BaF4La2O2 (space group I4/mmm, #139) by r2SCAN, quasi-harmonic to first order -> r²SCAN orientation-averaged coefficient of linear thermal expansion at room temperature 15.4 ×10⁻⁶ K⁻¹, r2SCAN average linear TEC in the range 300–1000 K 16.3 ×10⁻⁶ K⁻¹, thermodynamic Gruneisen parameter γth at room temperature from the r2SCAN meta-GGA 1.99, r2SCAN thermal pressure coefficient at room temperature 4.26 MPa/K
CuKSe4 (space group P213, #198) by hybrid DFT (HSE06) -> calculated VBM–CBM gap 2.2 eV
AlBaGa3N6Th(1-10) (space group P1, #1) by DFT (PBEsol) (remark: may be polar) -> specific surface energy 1.2 J m-2
Cu3NaS2 (space group P-3m1, #164) by r2SCAN+rVV10 -> atomic volume 20 Å³ per atom
zinc-blende AlP (space group F-43m, #216) by DFT (r2SCAN) -> magnetic moment 0.0 μB per atom
Co5Si2B (space group I4/mcm) by DFT (r2SCAN) -> magnetic moment 0.6 μB per atom
MgGa (space group P42/mnm) by DFT (r2SCAN) -> atomic volume 22 Å³ per atom [observed: MgGa (I41/a): volume 19.16 Å³/atom (diffraction)]
ScSbO4 (space group Cmmm), temperature: 300 by DFT (r2SCAN) -> lattice contribution to the thermal conductivity at room temperature, maximized over direction (Boltzmann equation, r2SCAN functional) 51.16 W/m-K, average lattice thermal conductivity κL at room temperature without isotope scattering (Boltzmann transport equation, r2SCAN) 33.69 W/m-K, four-phonon contribution to the total scattering rate of heat-carrying phonons at room temperature (BTE, r2SCAN) 3.0 %, cutoff MFP giving half of the total lattice thermal conductivity at room temperature by the BTE with the r2SCAN meta-GGA 58.9 nm, aa component of the lattice thermal conductivity tensor at room temperature (BTE with r2SCAN force constants) 29.66 W/m-K, κ_lat,b (300 K, BTE, r2SCAN) 19.68 W/m-K
Hg7Na2 (space group R-3m, #166) by DFT (r2SCAN) -> enthalpy of formation -0.2 eV atom⁻¹
CaGe2Tc2 (space group C2/m, #12) by DFT (r2SCAN) -> ρ_calc 6.93 g cm⁻³, cohesive energy per atom 4.82 eV atom⁻¹, total DOS at the Fermi energy 0.574 per eV per atom
Be5Si3 (space group Cmcm) by DFT (r2SCAN) -> atomic volume 13 Å³ per atom
Ag2GeTe3 (space group Cc, #9) by DFT (r2SCAN) -> calculated minimum direct energy gap 0.18 eV
LaO5S2Ti2Y (space group I4mm, #107), gap: HSE06, wavelength: 589, thickness: 500 by r2SCAN with independent particles and HSE06's gap -> spread in the absorption edge across light polarizations 0.03 eV, abs. coeff. (589 nm) 0.13 per μm, photovoltaic efficiency limit for an absorber thickness of 500 nm 7.4 %, high-frequency dielectric constant ε∞ in the independent-particle approximation 5.69
ZnNi4O6 (space group Cmcm) by DFT (r2SCAN) -> mean absorption cross section per unit volume of a small sphere in water at wavelengths from 400 to 700 nm 12.7 μm² per μm³
Cd2Ga2KRb4Se8Tl (space group P21, #4) by hybrid DFT (HSE06) -> calculated minimum direct energy gap 2.62 eV, ρ_calc 4.41 g cm⁻³, E_hull (compound itself excluded from the hull) -1 meV/atom
Nb3Sb2Te5 (space group I-43m, #217), without spin polarization by r2SCAN+rVV10 -> ρ_calc 8.06 g cm⁻³, cohesive energy per atom 4.34 eV atom⁻¹